Calculated properties

## BiN2F5 (space group Immm, orthorhombic), on the lattice of SbN2F5
DSH+SOC results
theoretical band gap: 7.96 eV

## InN (space group F-43m), -1.2% uniaxial strain along [111]
PET-MAD-S 1.6+D3(BJ) (machine-learned potential) results
volume: 15.4 Å³ per atom
experimental value: unstrained InN (P63mc): volume = 15.39 Å³/atom (diffraction)

## CuSnAsSe (space group R3m, rhombohedral), on the lattice of CuGeAsSe
DFT (PBEsol) results
remark: without LO-TO splitting
highest zone-center phonon: 271 cm⁻¹

## thallium silver sulfide (TlAgS) (space group P4/nmm, tetragonal)
rVV10 results
volume: 24.3 Å³ per atom

## Mo-Ru compound MoRu (space group Pmmn, orthorhombic)
PBEsol+DMFT results
largest lasting moment of a d shell in the paramagnet: 0.098 μB
largest instantaneous moment of a d shell: 1.772 μB
mass enhancement of the quasiparticles: 1.149

## sodium rhodium sulfide (NaRhS2) (space group P-3m1, trigonal)
r2SCAN+D3(BJ)-ATM results
static dielectric constant: 11.8

## BeZnGe2N4 (space group I-4, tetragonal)
DFT (PBEsol) results
formation energy: -0.49 eV per atom

## Mg7Sn (space group P-6m2)
DFT (PBEsol) results
volume: 22.5 Å³ per atom

## Co-Rh-Pt compound Co8RhPt (space group P4/m, tetragonal)
PET-OMat-S (machine-learned potential) results
shear modulus (Hill average): 83.68 GPa
Young's modulus (Hill average): 210.5 GPa
highest zone-centre vibration of the computed cell: 235.7 cm⁻¹
energy of mixing from Co4Pt and Co4Rh in the I4/m structure: 0.549 meV/atom
Poisson's ratio (Hill average): 0.258
longitudinal speed of sound in a polycrystal: 4.866 km/s

## Cr2InB2 (space group Cmmm)
OFR2 results
volume: 10.6 Å³ per atom

## CaV2O6 (space group C2/m)
HSE06 hybrid DFT results
theoretical band gap: 4.46 eV

## Ag-Sn compound AgSn (space group Amm2, orthorhombic)
MS-PBEl results
remark: doubtful: it includes the strain energy of another functional's geometry
formation energy: 0.04 eV per atom

## NbPd6Zn (space group P4/mmm)
DFT (PBEsol) results
remark: without LO-TO splitting
highest zone-center phonon: 224 cm⁻¹

## PtCu3Ag2 (space group P-3m1)
DFT (PBEsol) results
bulk modulus: 164 GPa

## Rb2Na2MgZn3As4 (space group Fmm2, orthorhombic)
DFT (PBEsol) results
remark: without LO-TO splitting
highest zone-center phonon: 299 cm⁻¹

## AgBS2 (space group C2/c), -3% biaxial strain in the (001) plane
HSE06+D3 results
lowest optical phonon at the zone centre (negative if imaginary): 48.05 cm⁻¹

## MgAsO3 (space group R-3, rhombohedral)
DFT (PBEsol) results
formation energy: -1.74 eV per atom

## barium tin fluoride (BaSnF6) (space group R-3, rhombohedral)
M06-2X results
theoretical band gap: 11.69 eV

## cadmium mercury sulfide (Cd3HgS4) (space group R3m, rhombohedral)
DFT (PBEsol) results
remark: without LO-TO splitting
highest zone-center phonon: 294 cm⁻¹

## Au2ZnGeS3Te (space group Cm, monoclinic)
r2SCAN+SOC results
volume: 23.5 Å³ per atom

## palladium indium fluoride (PdIn2F6) (space group Fm-3m, cubic)
HSE06 hybrid DFT results
theoretical smallest direct gap: 1.714 eV

## YAlGa (space group P-6m2)
DFT (PBEsol) results
remark: doubtful: it relaxed to a cell whose proportions differ from the given one's by over 8%
formation energy: -0.63 eV per atom

## scandium indium nitride (Sc3InN4) (space group Pmmm, orthorhombic), +1.2% biaxial strain in the (010) plane
DFT (PBEsol) results
energy relative to the unstrained cell: 3.932 meV/atom
mean in-plane stress, positive in tension: 4.502 GPa

## Mg-Pt-Pd compound Mg2PtPd (space group I4/mmm, tetragonal)
rSCAN results
density of states within about 0.2 eV of the Fermi level: 0.237 states/eV per atom
mean Fermi velocity: 10.16 10⁵ m/s

## strontium palladium platinum phosphide (Sr2PdPtP2) (space group Pc, monoclinic)
MACE-MPA-0 (machine-learned potential) results
volume: 21.9 Å³ per atom

## Sr2ZnSbBi (space group Cmc21, orthorhombic)
optB88-vdW results
remark: doubtful: the gap is so narrow that the bands may be inverted
hole mass (harmonic mean over directions): 0.113 m_e

## Hf-Zr-Ti-Al compound Hf2ZrTi3Al6 (space group C2/m, monoclinic)
LAK results
remark: doubtful: it includes the strain energy of another functional's geometry
formation energy: -0.41 eV per atom

## O1-NiO2 (space group P-3m1, trigonal)
vdW-DF2 results
remark: doubtful: it relaxed to a cell whose proportions differ from the given one's by over 8%
volume: 10.6 Å³ per atom

## CdI2-type SiS2 (space group P-3m1, trigonal), -1% uniaxial strain along [11-20]
HSE06+D3 results
lattice constant a: 3.254 Å
lattice constant c: 5.976 Å
density: 2.811 g/cm³
mean distance to the nearest neighbour: 2.278 Å
shortest distance from S to its first shell of neighbours: 2.278 Å
longest distance from S to its first shell of neighbours: 2.294 Å
experimental value: unstrained SiS2 (orthorhombic, Ibam): density = 2.04 g/cm³

## V-Nb-Mo compound V2NbMo (space group P4/mmm, tetragonal)
DFT (PBEsol) results
bulk modulus: 210 GPa

## Cd4SSe2Te (space group Pmm2, orthorhombic)
r2SCAN+rVV10 results
theoretical smallest direct gap: 0.868 eV

## In3AuAs4 (space group I-42m)
HSE06 hybrid DFT results
theoretical band gap: 0.00 eV